DFT results

At the PBEsol level, Ti6In2N (space group P4/mmm) shows a calculated band gap of 0.00 eV.

According to HLE17, V₂NbTiN₄ (space group #123) (lattice parameters set to ZrNbV₂N₄ values) has an electronic density of states near the Fermi level (within about 0.2 eV) of 0.753 states/eV per atom, a spin polarisation in the vicinity of the Fermi level of 63.41 % and a maximum atom-resolved spin moment of 2.286 μB.

At the PBEsol+SOC level, Fe3Ge (space group Pm-3m) shows an electronic density of states near the Fermi level (within about 0.2 eV) of 0.773 states/eV per atom, a maximum atom-resolved spin moment of 2.106 μB and a maximum on-site orbital magnetic moment (absolute value) of 0.059 μB. When it is measured, the ordered moment is 2.2 μB (for Fe, magnetization and Mossbauer spectroscopy).

At the SOGGA11 level, In4GaN5 (space group I-4) (-1.2% biaxial strain in the (001) plane) shows a ΔE vs. the undeformed cell of 1.834 meV atom⁻¹ and an average in-plane stress (tensile positive) of -1.621 GPa.

According to AM05, Ag₂Se₃ (space group #71) has an electronic density of states near the Fermi level (within about 0.2 eV) of 0.406 states/eV per atom.

According to TM, CrMoRu₂N₄ (space group #187) has an electronic density of states near the Fermi level (within about 0.2 eV) of 0.835 states/eV per atom.

At the MACE-MPA-0 (machine-learned potential) level, VSb₃N₅ (space group #8) shows a compression modulus of 61 GPa.

According to PET-OMat-S (machine-learned potential), Mn5PtPdNi3 (space group Amm2) has a minimum optical phonon frequency ω_min at the Γ point (imaginary modes negative) of 71.13 1/cm.

According to LDA, Sc4Zr2Al2SiC (space group I4/mmm) has an electronic density of states near the Fermi level (within about 0.2 eV) of 0.484 states/eV per atom.

According to HSE06, CuFeTi₂ (space group #123) has a formation energy from the elements of 0.06 eV per atom.

According to mBJ, Ta₂YLaO₈ (space group #5) ((001) in-plane biaxial strain of -1%) has a calculated minimum direct energy gap of 5.293 eV.

According to AM05, Sn₄CuAu₂ (space group #166) has a volume per atom of 22.2 Å³ per atom.